r²SCAN predicts that YCo2RhSi2 (space group Imma) has a cell volume per atom of 14.1 Å³/atom.

r²SCAN predicts that Y6BS5 (space group C2/m) has a cell volume per atom of 21.1 Å³/atom.

r²SCAN predicts that Ti5Rh4Pd (space group Pmmm) has a cell volume per atom of 14.9 Å³/atom.

r²SCAN predicts that YbPdGa2 (space group Cmcm) has a cell volume per atom of 18.3 Å³/atom.

r²SCAN gives TiRuPtGa (space group I-4m2) a cell volume per atom of 14.4 Å³/atom.

r²SCAN+U gives Sr2NiIrO6 (space group Fm-3m) a cell volume per atom of 12.2 Å³/atom.

r²SCAN gives HfZrPt (space group Pnma) a cell volume per atom of 20.6 Å³/atom.

r²SCAN gives HfPdIn2 (space group P4/mmm) a cell volume per atom of 19.4 Å³/atom.

r²SCAN gives La2IrZn3Ga4 (space group P-4m2) a cell volume per atom of 19.3 Å³/atom.

r²SCAN predicts that Zr8In2C3N3 (space group P-3m1) has a cell volume per atom of 15.2 Å³/atom.

r²SCAN+rVV10 predicts that SrCa2GaN (space group P4/mmm) has a cell volume per atom of 24.4 Å³/atom.

r²SCAN gives La2Pt4AuGe3 (space group P-4m2) a cell volume per atom of 20.0 Å³/atom.

r²SCAN predicts that MnNiIrGa (space group I-4m2) has a cell volume per atom of 13.0 Å³/atom.

As measured, Ba2CrO4 (Pna21) has a volume of 16.76 Å³/atom (diffraction). r²SCAN+U gives Ba2CrO4 (space group P2_1/c) a cell volume per atom of 17.0 Å³/atom.

r²SCAN gives MgNiIrZn (space group F-43m) a cell volume per atom of 13.3 Å³/atom.

r²SCAN+rVV10 gives YUPo4 (space group Imm2) a cell volume per atom of 33.4 Å³/atom.

r²SCAN predicts that Tb3Au3Ga8 (space group Immm) has a cell volume per atom of 18.7 Å³/atom.

r²SCAN+rVV10 predicts that CaBi2O(BO3)2 (space group Pnma) has a cell volume per atom of 12.5 Å³/atom.

r²SCAN+U gives LiMnPO4·H2O (space group Pna2_1) a cell volume per atom of 11.3 Å³/atom.

r²SCAN predicts that BaCa2Mg9 (space group R-3m) has a cell volume per atom of 28.7 Å³/atom.

r²SCAN gives V2MoCo9 (space group R3m) a cell volume per atom of 11.0 Å³/atom.

r²SCAN predicts that Na3Y2ScO6 (space group C2/m) has a cell volume per atom of 13.1 Å³/atom.

r²SCAN+rVV10 predicts that AuAlTe2 (space group P42/m) has a cell volume per atom of 33.2 Å³/atom.

r²SCAN gives YSc2Si4 (space group Immm) a cell volume per atom of 18.4 Å³/atom.

r²SCAN gives Sc2Se (space group Pnma) a cell volume per atom of 20.6 Å³/atom.

r²SCAN gives Fe5RhIr2 (space group I4/mmm) a cell volume per atom of 13.2 Å³/atom.

r²SCAN gives LaRu2Ga3 (space group Cmcm) a cell volume per atom of 18.3 Å³/atom.

r²SCAN predicts that Yb3Si5 (space group P-62m) has a cell volume per atom of 19.8 Å³/atom.

r²SCAN gives Sc6Mg3O (space group R-3m) a cell volume per atom of 21.4 Å³/atom.

r²SCAN gives AuHf4N3 (space group P6_3/mmc) a cell volume per atom of 13.7 Å³/atom.

r²SCAN+rVV10 gives Tl4CdBr6 (space group P4/mnc) a cell volume per atom of 31.0 Å³/atom.

r²SCAN+U predicts that FrBa2Co2F9 (space group R3m) has a cell volume per atom of 15.5 Å³/atom.